LaIrSn [P-62m, no. 189] by r2SCAN meta-GGA -> formation enthalpy -0.88 eV per atom
LiCdPdF6 [P42nm] by r2SCAN meta-GGA -> formation enthalpy -2.16 eV per atom
Zn3Al [Pmmm, no. 47] by r2SCAN meta-GGA -> formation enthalpy 0.04 eV per atom
Hf4GeP7 [Pm, no. 6] by r2SCAN meta-GGA -> formation enthalpy -0.96 eV per atom
Ta3Mo2B6 [Cmmm, no. 65] by r2SCAN meta-GGA -> formation enthalpy -0.71 eV per atom
Y6Ir5Ga7 [P63/mcm, no. 193] by r2SCAN meta-GGA -> formation enthalpy -0.93 eV per atom
C14H14BrN [P-1] by r2SCAN+rVV10 -> formation enthalpy 0.00 eV per atom
bismuth thiophosphate [P21/c, no. 14] by r2SCAN+rVV10 -> formation enthalpy -0.38 eV per atom
La2Ni4Sb3As [P-4m2] by r2SCAN meta-GGA -> formation enthalpy -0.78 eV per atom
CaLa2N [R-3m, no. 166] by r2SCAN+rVV10 -> formation enthalpy -0.76 eV per atom
WTe2Cl6 [P21/c, no. 14] by r2SCAN+U+rVV10 -> formation enthalpy -0.74 eV per atom
Hf2InN [R-3m, no. 166] by r2SCAN meta-GGA -> formation enthalpy -1.09 eV per atom
ScRhPtCu [Pmmm, no. 47] by r2SCAN meta-GGA -> formation enthalpy -0.79 eV per atom
SrZnSn3 [I4mm, no. 107] by r2SCAN meta-GGA -> formation enthalpy -0.29 eV per atom
PtAu2Zn4 [Cmmm, no. 65] by r2SCAN meta-GGA -> formation enthalpy -0.30 eV per atom
La2Au2As3 [C2/m, no. 12] by r2SCAN meta-GGA -> formation enthalpy -1.04 eV per atom
KLa2RuO6 [P21/c] by r2SCAN meta-GGA -> formation enthalpy -2.56 eV per atom
potassium dihydrogen phosphate [P21/c, no. 14] by r2SCAN meta-GGA -> formation enthalpy -1.95 eV per atom; vs experiment: KH2PO4 (I-42d): formation enthalpy -1569 kJ/mol (298 K)
LaY2Ni9 [R-3m, no. 166] by r2SCAN meta-GGA -> formation enthalpy -0.32 eV per atom
chromium pentafluoride [C2/c, no. 15] by r2SCAN+U+rVV10 -> formation enthalpy -2.23 eV per atom; vs experiment: CrF5 (Pbcm): formation enthalpy -1244 kJ/mol (give or take 0.021, at 298 K, from gas-phase and heterogeneous equilibria)
AgAu2SnTe4 [I-42m, no. 121] by r2SCAN+rVV10 -> formation enthalpy -0.06 eV per atom
VIr2Zn2 [Cmmm, no. 65] by r2SCAN meta-GGA -> formation enthalpy -0.36 eV per atom
Cu2Mn3Sn(PO4)6 [P1] by r2SCAN+U -> formation enthalpy -2.11 eV per atom
Cs2AgGaF6 [Fm-3m, no. 225] by r2SCAN meta-GGA -> formation enthalpy -2.70 eV per atom
ScZrAg4 [P4/mmm] by r2SCAN meta-GGA -> formation enthalpy -0.18 eV per atom
Sc2Pd9Zn [P4/mmm, no. 123] by r2SCAN meta-GGA -> formation enthalpy -0.69 eV per atom
MgCr3Pd12 [P4/mmm, no. 123] by r2SCAN meta-GGA -> formation enthalpy -0.24 eV per atom
Fe7Si2O12 [C2/c, no. 15] by r2SCAN+U -> formation enthalpy -2.00 eV per atom
Ca2CeZrAs4 [P2/m] by r2SCAN meta-GGA -> formation enthalpy -1.45 eV per atom
ZnSnF4 [P1, no. 1] by r2SCAN meta-GGA -> formation enthalpy -2.46 eV per atom
CaYCuTeS2 [Cmcm, no. 63] by r2SCAN meta-GGA -> formation enthalpy -1.69 eV per atom
Ba6BiAs2Cl3 [C2/m, no. 12] by r2SCAN+rVV10 -> formation enthalpy -1.96 eV per atom